* Mg1 O3 V1 [No. 63]: TASK total magnetic moment per atom 0.2 μB/atom
* Mn1 Pb1 Sc1 [No. 129]: LDA total magnetic moment per atom 0.7 μB/atom
* Cl6 Pu1 Tl2 [No. 164]: HLE17 total magnetic moment per atom 0.4 μB/atom
* Mn3 Te8 V1 [No. 166]: r²SCAN+rVV10 total magnetic moment per atom 0.9 μB/atom
* TaMoIr2Co4 [Cmmm], -1.5% uniaxial strain along [001]: r2SCAN total magnetic moment per atom 0.3 μB/atom
* Co3 Ni7 [No. 38], under uniaxial strain of -1% in the [100] direction: PBEsol total magnetic moment per atom 0.9 μB/atom
* Al1 Cr2 O6 Y1 [No. 146], 12% unlike-species pairs, R3 ordering: r2SCAN (remark: not the ground state) total magnetic moment per atom 0.6 μB/atom
* Cl2 Cr1 F1 In1 [No. 123], collinear up-up-down state: r2SCAN total magnetic moment per atom 0.3 μB/atom
* L12 Fe$_{3}$Ge, under uniaxial strain of +1% in the [001] direction: PBEsol+SOC total magnetic moment per atom 1.6 μB/atom; vs measured: unstrained Fe3Ge (cubic L1_2 (ε1), Pm-3m): saturation moment per atom = 1.65 μB (0 K)
* As2 Ce1 K3 S8 [No. 14]: MVS total magnetic moment per atom 0.1 μB/atom
* Co5B2 [Cmmm]: rVV10 (remark: doubtful: it relaxed to a cell whose proportions differ from the given one's by over 8%) total magnetic moment per atom 0.8 μB/atom
* Ce1 Fe1 Si1 [No. 129], under biaxial strain of +1.5% in the (001) plane: PBEsol total magnetic moment per atom 0.1 μB/atom
* Ir1 Mn1 [No. 123], +1.2% [110]/[001] shear strain: PBEsol total magnetic moment per atom 0.0 μB/atom
* Co1 In1 Mn2 [No. 216], ε$_{biax}$ = +2.4% in the (001) plane, all other strains zero: SOGGA (remark: doubtful) total magnetic moment per atom 0.4 μB/atom; vs measured: unstrained Co1 In1 Mn2 (F-43m): saturation moment per atom = 0.475 μB (polycrystal, 5 K, SQUID)
* Mn1 Ni2 Pt1 [No. 123]: rMS-RPBEl total magnetic moment per atom 1.3 μB/atom
* Al1 Fe3 [No. 225], under uniaxial strain of +1.5% in the [110] direction: LDA (VWN) total magnetic moment per atom 1.4 μB/atom; vs measured: unstrained Al1 Fe3 (Fm-3m): saturation moment per atom = 1.3 μB
* full-Heusler TiCo$_{2}$Sn, ε$_{biax}$ = +3% in the (110) plane, all other strains zero: PBEsol total magnetic moment per atom 0.5 μB/atom; vs measured: unstrained TiCo2Sn (L2_1 full Heusler, Fm-3m): saturation moment per atom = 0.4875 μB
* Ag1 Cr3 O8 [No. 12]: AM05 total magnetic moment per atom 0.2 μB/atom
* Cr1 N4 Ti1 V2 [No. 65]: MS-B86bl total magnetic moment per atom 0.6 μB/atom
* Ti1 V3 W8 [No. 115]: MN15-L (remark: doubtful) total magnetic moment per atom 0.2 μB/atom
* S1 V1 [No. 186], 90° spiral magnetic order: PBEsol total magnetic moment per atom 0.0 μB/atom
* Nb1 Re2 Se2 Te4 [No. 156]: PBEsol+SOC total magnetic moment per atom 0.0 μB/atom
* Fe7 Ni1 [No. 47], under biaxial strain of -1.5% in the (001) plane: PBEsol total magnetic moment per atom 2.1 μB/atom
* Mg2NiO3 [P-3m1]: HSE06 total magnetic moment per atom 0.3 μB/atom
* As2 Mn1 Sr1 [No. 139], at 1.5 GPa: r2SCAN total magnetic moment per atom 0.0 μB/atom
* Lu$_{2}$Os$_{2}$O$_{7}$ pyrochlore: PBEsol total magnetic moment per atom 0.1 μB/atom
* Cd1 Cr1 I1 O6 [No. 163], FM: TASK total magnetic moment per atom 0.3 μB/atom
* Cr1 In1 Pd6 [No. 123], under uniaxial strain of +1% in the [100] direction: PBEsol total magnetic moment per atom 0.0 μB/atom
* Cr1 Mo5 N6 [No. 12], same cell size and shape as Hf$_{5}$CrN$_{6}$: r2SCAN (remark: doubtful) total magnetic moment per atom 0.1 μB/atom
* Mg4VO5 [I4/m], spins up-up-down: WC+U total magnetic moment per atom 0.1 μB/atom
* Co2 Nb1 Pt1 [No. 123]: r2SCAN total magnetic moment per atom 0.2 μB/atom
* Fe1 I4 Li1 [No. 10], alternating spin-up and spin-down (001) planes: HSE06 (remark: doubtful: a label or description may not fit the structure that was computed) total magnetic moment per atom 0.0 μB/atom